Formula & Space group & Case & Theory & Mean atomic volume [Å3/atom] & measured \\
\hline
cubic silver arsenate (Ag₃AsO₄) & #218 & at 4 GPa & PET-MAD-S 1.6 (machine-learned potential) & 13.9 & Ag3AsO4 (P-43n) at ambient pressure: volume 14.31 Å³/atom (diffraction) \\
tetragonal Ag₇Ni & #139 & - & PBEsol & 15.8 & - \\
tetragonal Cu₄Ni₃Rh & #139 & at 10 GPa & MACE-MPA-0 (machine-learned potential) & 11.3 & - \\
Ce4IrSeS2 & P2/m & - & PBEsol & 23.1 & - \\
NiCo5Ge3 & P63/mcm & at 6 GPa & PBEsol & 11.0 & - \\
trigonal ordered Mg₀.₂₅Zn₀.₇₅S & #156 & - & LDA+U & 19.5 & - \\
tetragonal IrNiSi & #129 & - & r2SCAN & 12.3 & - \\
Al3PAs2 & I-4m2 & - & LDA & 21.5 & - \\
orthorhombic PbTi₅ & #65 & - & r²SCAN+SOC & 18.2 & - \\
Sn2Pt3S5Se5 & P3m1 & - & rev-vdW-DF2 & 21.3 & - \\
hexagonal xenon (Xe) & #194 & at 2 GPa & rVV10 & 45.3 & - \\
tetragonal CoGaMn & #107 & - & PBEsol & 12.1 & - \\